Benchmark for C16H18N2O9 (P1)

### Volume
| source | value | notes |
|---|---|---|
| r²SCAN+rVV10 | 8.83 Å³/atom | calculated |
| measured | 9.63 Å³/atom | 296 K, diffraction |